We ran PBE+U on SrNiMn3O8 (R-3m) and found that its magnetic moment per atom is 0.85 μB per atom.
When an isolated sheet of Hf3Se5Te (εxx = +1.6%, other strain components zero, x ∥ shortest lattice vector) is calculated with PET-OMAD-S (machine-learned potential), the strain energy Es is 1.784 meV atom⁻¹ and the uniaxial membrane stress (negative in compression) is 0.890 N/m.
When Sn5Ge2Si3 (R3m) (+1.5% uniaxial strain along [0001]) is calculated with GGA-PBE, the average volume per atom is 29.0 A^3/atom.
When VMoGe4 (P2_1/m) (-3% [100] uniaxial strain) is calculated with GGA-PBEsol, the average volume per atom is 15.0 A^3/atom.
We ran optB88-vdW on ordered ZrS1.5Te0.5 (P3m1) and found that its density of electronic states g(E) within roughly 0.2 eV on either side of the Fermi level is 0.409 states/eV per atom.
When GdGa2AlO6 (Cm) is calculated with GGA-PBEsol, the average volume per atom is 12.2 A^3/atom.
We ran CHGNet 0.3.0 (machine-learned potential) on CoRh2CuAl8 (Cmmm) (biaxially strained by -2% in the (100) plane) and found that its strain energy Es is 5.198 meV atom⁻¹ and its average of the two in-plane principal stresses (tension taken as positive) is -2.443 GPa.
When IrCo (R-3m) is calculated with DFT-LDA, the density of electronic states g(E) within roughly 0.4 eV on either side of the Fermi level is 1.361 states/eV per atom and the highest spin moment of any atom is 1.451 μ_B.
We ran DFT-LDA on CsCl-type NaI (remark: without LO-TO splitting) and found that its highest-frequency Γ mode without LO–TO splitting is 64 cm-1. Measurements on NaI (Fm-3m) find a highest zone-centre phonon of 115 cm⁻¹ (film, far-infrared transmission).
We ran r²SCAN on rutile FeF2 (P42/mnm) (+2% biaxial strain in the (001) plane) and found that its magnetic moment per atom is 0.00 μB per atom. Experimentally, FeF2 (amorphous) has a saturation moment per atom of 1.3 μB (film, approximate; saturated at high field, below 21 K, magnetization).
We ran GGA-PBE on ordered Fe3Sn0.5Si1.5Pb (P3m1) and found that its density of electronic states g(E) within roughly 0.4 eV on either side of the Fermi level is 0.997 states/eV per atom, its electron spin polarization in an energy window around EF is -49.12 % and its highest spin moment of any atom is 1.350 μ_B.
When V2CB (P4/mmm) is calculated with RPBE, the density of electronic states g(E) within roughly 0.2 eV on either side of the Fermi level is 0.458 states/eV per atom and the mean Fermi speed is 3.729 10⁵ m/s.
When an isolated sheet of ordered TiSe0.25S1.75 (εxx = +1.5%, other strain components zero, x ∥ shortest lattice vector) is calculated with GGA-PBE (remark: doubtful: the cells may differ in a second way, such as a distortion that only some of them made, so their differences needn't come from the stated change), the E_vac − E_CBM is 5.61 eV.
When B2 NiAl (Pm-3m) is calculated with GGA-PBE, the density of electronic states g(E) within roughly 0.2 eV on either side of the Fermi level is 0.427 states/eV per atom, the mean Fermi speed is 7.210 10⁵ m/s, the G_VRH is 71.04 GPa, the E_Hill is 185.8 GPa, the c11 is 204.9 GPa and the c12 is 138.8 GPa. When it is measured, the shear modulus is 70 GPa (single crystal, aggregate average of measured single-crystal constants), the Young's modulus is 206 GPa (B2), the C11 is 211.5 GPa (B2) and the C12 is 143 GPa (B2, single crystal, 298 K).
When MgHg2SeTe2 (P3m1) is calculated with r²SCAN, the lattice parameter a is 4.545 Å, the unit-cell parameter c is 10.99 Å, the density is 6.415 g cm⁻³, the average nearest-neighbor distance is 2.716 Å, the minimum first-shell distance around Te is 2.782 Å and the d_max from Te to its first coordination shell is 2.838 Å.
When InTlTeSe (Ima2) is calculated with r²SCAN, the average volume per atom is 31.6 A^3/atom.
We ran GGA-PBE on H-LaBO3 (P2_1/m) and found that its density is 5.009 g cm⁻³, its average nearest-neighbor distance is 1.587 Å, its lattice parameter a is 4.189 Å, its lattice parameter b is 5.129 Å, its unit-cell parameter c is 6.429 Å and its β (conventional cell) is 108.4 deg. As measured, LaBO3 (P21/m) has a density of 5.06 g/cm³ (high-temperature monoclinic, directly measured density) and a = 6.348, b = 5.084, c = 4.186 Å (diffraction, on the paper's own axes).
When Sn2PtS5Se (Cm) is calculated with PBE+D3(BJ), the lattice parameter a is 18.94 Å, the lattice parameter b is 3.678 Å, the unit-cell parameter c is 5.546 Å, the density is 5.777 g cm⁻³, the average nearest-neighbor distance is 2.476 Å and the β (conventional cell) is 90.75 deg.
When Hf4ZrNbN6 (P3m1) (biaxially strained by +3% in the (0001) plane) is calculated with GGA-PBE, the calculated electronic band gap is 0.00 eV.
We ran HSEsol on ordered Si0.5Sn0.5 (P6_3mc) and found that its calculated electronic band gap is 0.71 eV.
When Cd2SO4 (P2/c) is calculated with GGA-PBE, the ΔEf is -1.15 eV/atom.
We ran GGA-PBEsol on CdSnO3 (C2/m) (biaxially strained by -1.2% in the (001) plane) and found that its strain energy Es is 1.729 meV atom⁻¹ and its average of the two in-plane principal stresses (tension taken as positive) is -1.463 GPa.
We ran PET-OMat-S (machine-learned potential) on hcp Pb (P63/mmc) and found that its average volume per atom is 32.4 A^3/atom. In the lab, it shows a volume of 29.31 Å³/atom (diffraction).
When LiCuO (Cmcm) is calculated with GGA-PBE, the calculated electronic band gap is 1.01 eV.